DFT (r2SCAN) run on W (space group Im-3m), +2.25% uniaxial strain along [110] finished: density of states within about 0.2 eV of the Fermi energy = 0.404 states/eV per atom, average Fermi velocity = 8.461 10⁵ m/s, isotropically averaged Drude plasma energy = 7.405 eV, (ρλ)_avg over directions = 9.092 10⁻¹⁶ Ω m², uniaxial stress σ (positive in tension) = 7.981 GPa; vs observed: W (Im-3m): product of resistivity and mean free path = 10.1 10⁻¹⁶ Ω m² (film, by Fuchs' model, Fuchs-Sondheimer fit of resistivity against thickness); unstrained W (Im-3m): plasma energy = 7 eV (infrared surface-wave interferometry)
SOGGA run on GaSn2SbS5 (space group R3m) finished: density of states within about 0.2 eV of the Fermi energy = 0.178 states/eV per atom
PET-OMAD-S (machine-learned potential) run on 4H-SiC (space group P63mc), at 2.5 GPa finished: elastic stiffness c44 = 149.2 GPa, Voigt-Reuss-Hill Poisson ratio ν_VRH = 0.184, polycrystalline longitudinal sound velocity = 11.91 km s⁻¹, transverse elastic wave velocity in the polycrystal = 7.412 km s⁻¹, ΘD (elastic) = 1120 K; vs observed: SiC (4H, P63mc) at ambient pressure: C44 = 163 GPa (300 K), Poisson's ratio = 0.14, longitudinal speed of sound = 13.5 km/s, Debye temperature = 1300 K (300 K); SiC (phase not stated) at ambient pressure: transverse speed of sound = 7750 m/s, or 7.75 km/s (ceramic, ultrasonic pulse-echo)
GAM run on Zn4SeSPo2 (space group I-4), +1% uniaxial strain along [110] finished: cell volume per atom = 28.8 Å^3/atom
r2SCAN+rVV10 run on MoSnTe4 (space group P-6m2) finished: density of states within about 0.2 eV of the Fermi energy = 0.302 states/eV per atom
hybrid DFT (HSE06) run on Pt3PdTi2Zr2Si4 (space group Fmm2) finished: Pd–neighbour distance averaged over the 8 closest atoms = 2.581 Å
BEEF-vdW run on SnPbS2 (space group Cm) finished: theoretical VBM–CBM gap = 0.96 eV; vs observed: SnPbS2 (Pnma): optical gap = 1.05 eV
HSE12 run on zinc blende MgSe, +1.2% biaxial strain in the (001) plane finished: theoretical minimum direct band gap = 3.864 eV; vs observed: unstrained MgSe (zinc blende, F-43m): band gap = 4.05 eV (300 K)
r2SCAN+D3(BJ) run on CdZnN4F4 (space group C2/m) finished: Zn–neighbour distance averaged over the 6 closest atoms = 2.067 Å, Cd–neighbour distance averaged over the 6 closest atoms = 2.241 Å
DFT (PBEsol) run on AuPt (space group P4/nmm) finished: cell volume per atom = 16.0 Å^3/atom
DFT (r2SCAN) run on TaCoRh2 (space group P4/mmm) finished: lowest optical phonon frequency at Γ (imaginary shown as negative) = 130.7 cm⁻¹
QSGW run on SnSrNa2S4 (space group I-42m) finished: theoretical minimum direct band gap = 4.567 eV; vs observed: SnSrNa2S4 (trigonal, R3c): band gap = 3.12 eV
MACE-MPA-0 (machine-learned potential) run on NiPd2Sc3 (space group P4/mmm) finished: elastic stiffness c44 = 41.92 GPa, Voigt-Reuss-Hill Poisson ratio ν_VRH = 0.334, polycrystalline longitudinal sound velocity = 4.918 km s⁻¹, transverse elastic wave velocity in the polycrystal = 2.455 km s⁻¹, ΘD (elastic) = 316.4 K
HSE06+D3(BJ) run on Bi3S3O2 (space group I4/mmm), +1.6% biaxial strain in the (001) plane finished: theoretical VBM–CBM gap = 0.75 eV
PBEsol+SOC run on MnPd2Hf (space group I4/mmm) finished: total magnetic moment per atom = 0.90 μB/atom
DFT (r2SCAN) run on InZrY2N (space group P4/mmm) finished: E_f = -1.09 eV/atom
DFT (r2SCAN) run on RhCa2 (space group I4/mcm) finished: density of states within about 0.2 eV of the Fermi energy = 0.551 states/eV per atom, isotropically averaged Drude plasma energy = 4.408 eV, free-carrier plasma energy in the ab plane = 3.961 eV, ωp ∥ c = 5.188 eV, (ρλ)_avg over directions = 15.43 10⁻¹⁶ Ω m², basal-plane ρλ = 17.66 10⁻¹⁶ Ω m²
WC run on Pd2Ti (space group I4/mmm) finished: E_f = -0.66 eV/atom
DFT (PBEsol) run on CsCuSe (space group Cmcm) finished: lowest optical phonon frequency at Γ (imaginary shown as negative) = 22.14 cm⁻¹, average high-frequency dielectric constant = 4.585, isotropically averaged refractive index n(λ → ∞) = 2.141
DFT (r2SCAN) run on BaLi2SiS4 (space group I-42m), on the lattice of Li2RaSiS4 finished: lowest optical phonon frequency at Γ (imaginary shown as negative) = 94.45 cm⁻¹, average high-frequency dielectric constant = 4.172, isotropically averaged refractive index n(λ → ∞) = 2.043, Δn (ne − no) = 0.018
hybrid DFT (HSE06) run on AgLiTi4 (space group P4/mmm) finished: theoretical VBM–CBM gap = 0.00 eV
PET-OMAD-S (machine-learned potential) run on HfSnSi2O8 (space group C2/m) finished: G_VRH = 130.2 GPa, Hill Young's modulus EH = 331.6 GPa, Voigt-Reuss-Hill Poisson ratio ν_VRH = 0.273, polycrystalline longitudinal sound velocity = 7.921 km s⁻¹, transverse elastic wave velocity in the polycrystal = 4.425 km s⁻¹, ΘD (elastic) = 680.4 K
mBEEF run on ZrHfPb2O6 (space group R3) (remark: doubtful: it relaxed to a cell whose proportions differ from the given one's by over 8%) finished: cell volume per atom = 18.1 Å^3/atom
PET-MAD-S 1.6 (machine-learned potential) run on MoW3N4 (space group Pm) finished: cell volume per atom = 11.8 Å^3/atom